Task: estimate the DFT (LDA) result for AgCu2Al4 (R-3m, rhombohedral).
Answer: calculated band-gap energy 0.00 eV

Task: estimate the PBE0 result for Si3Ge (Fmm2).
Answer: calculated band-gap energy 1.39 eV

Q: What does DFT-PBEsol give for CrAlF6 (11-20) (R-3, rhombohedral) (7.4 Å thick film)?
A: The calculated band-gap energy is 0.98 eV.

Q: What does DFT-r2SCAN give for PdAg4Sn (010) (C2/m, monoclinic) (6.4 Å thick film)?
A: The calculated band-gap energy is 0.00 eV.

Q: What does mTASK give for K2CdGeS4 (I-42m, tetragonal)?
A: The calculated band-gap energy is 4.14 eV.

Task: estimate the HSE03 result for an isolated sheet of ordered WS1.5Se0.5 (Pc, monoclinic) (2-layer).
Answer: calculated band-gap energy 1.70 eV

Q: What does HSE12s give for ordered RbCl0.8I0.2 (100) (C2/m, monoclinic) (13.6 Å thick film)?
A: The calculated band-gap energy is 4.05 eV.

Task: estimate the DFT-r2SCAN result for a (10-10) film of Mg5Cu (about 9 Å thick ({11-20} on the underlying hexagonal axes), with In for the outermost Mg).
Answer: calculated band-gap energy 0.00 eV

Task: estimate the v2-sregTM result for the (001) surface of TaCo2B4 (Immm) (6.2 Å film).
Answer: calculated band-gap energy 0.00 eV

Task: estimate the HSE06+D3 result for an isolated sheet of Bi3Sb3S2Te7 (P1, triclinic) (1 monolayer).
Answer: calculated band-gap energy 1.40 eV

Q: What does r2SCAN+D3(BJ) give for an isolated sheet of HfZr2S6 (P-31m, trigonal) (2-layer)?
A: The calculated band-gap energy is 1.49 eV.

Q: What does optB88-vdW give for Cu4Hg2Si2Te5S3 (P1, triclinic)?
A: The calculated band-gap energy is 0.34 eV.

Q: What does vdW-DF3-opt2 give for TaNi2Al3 (110) (P4/mmm, tetragonal) (6.1 Å thick film)?
A: The calculated band-gap energy is 0.00 eV.

Task: estimate the DFT-HSE06 result for Zr2IrPtSi2 (Pmn21, orthorhombic).
Answer: calculated band-gap energy 0.00 eV

Task: estimate the vdW-DF-C09 result for Rh4Ni3Ge (100) (I4/mmm, tetragonal) (7.6 Å thick film).
Answer: calculated band-gap energy 0.00 eV

Q: What does DFT-HSE06 give for a slab model of the (110) surface of YZr2Ga (approximately 8 Å thick, indexed in the ordered unit cell, with Ta on the outermost Zr sites)?
A: The calculated band-gap energy is 0.00 eV.

Q: What does PBEsol+DMFT give for CoPtNi2 (110) (P4mm, tetragonal) (3.7 Å thick film)?
A: The calculated band-gap energy is 0.00 eV.

Task: estimate the DFT-HSE06 result for Ba4CuAgAu8Sb6 (I-42m, tetragonal).
Answer: calculated band-gap energy 0.00 eV

Q: What does DFT-r2SCAN give for TaMo2Si6 (C2/m, monoclinic)?
A: The calculated band-gap energy is 0.00 eV.

Experimentally, Mo0.25W0.75S2 (alloy, P63/mmc) has a band gap of 2.27 eV (1 layer, 300 K, scanning tunnelling spectroscopy).
Q: What does HSEsol give for W3MoS8 (Pm)?
A: The calculated band-gap energy is 1.47 eV.

Task: estimate the HSE12s result for RbHgF2Br (010) (P21/m, monoclinic) (9.7 Å thick film).
Answer: calculated band-gap energy 4.13 eV

Q: What does DFT-PBEsol give for the (110) surface of W2MoGe3Si3 (I4mm) (9.2 Å film)?
A: The calculated band-gap energy is 0.00 eV.

Q: What does DFT-PBEsol give for In2Sn7 (10-10) (P-31m, trigonal) (14.8 Å thick film)?
A: The calculated band-gap energy is 0.00 eV.

Q: What does HISS give for Ti3GaC (100) (P4/mbm, tetragonal) (5.8 Å thick film)?
A: The calculated band-gap energy is 0.00 eV.